| crystal | symmetry | case | measured | functional | remark | bulk elastic modulus [GPa] |
|---|---|---|---|---|---|---|
| LiAgPtSn | F-43m | - | - | LDA | - | 126 |
| MnCd | Pm-3m | - | - | PBE | not the ground state | 73 |
| wurtzite LiF | P63mc | - | LiF (rocksalt, Fm-3m): bulk modulus = 67.1 GPa (293 K) | PBEsol | - | 55 |
| Li2CdSiTe4 | I-4 | - | - | r2SCAN | - | 28 |
| Zn2HgSeTe2 | I-4m2 | on the lattice of Cd2HgSeTe2 | - | PBEsol | - | 24 |
| Al2PAs | P-4m2 | - | - | PET-MAD-S 1.6 (machine-learned potential) | - | 73 |
| NbMoSi4 | Cmme | - | - | PET-OMAD-S (machine-learned potential) | - | 178 |
| rock-salt InN | Fm-3m | - | bulk modulus = 163 GPa (rock-salt, high-pressure phase, zero-pressure value, energy-dispersive XRD) | PBEsol | - | 182 |
| rock-salt ScN | Fm-3m | - | bulk modulus = 221 GPa (powder, synchrotron XRD in a diamond anvil cell to 53.9 GPa) | PBEsol | - | 213 |
| ZrTaSi2 | Cmmm | - | - | PET-MAD-S 1.6 (machine-learned potential) | - | 132 |
| rock-salt AgBr | Fm-3m | relaxed from P21/m | bulk modulus = 40.6 GPa | GFN1-xTB (tight binding) | - | 55 |
| MnFePtNi9 | P4mm | - | - | PET-OMat-S (machine-learned potential) | - | 185 |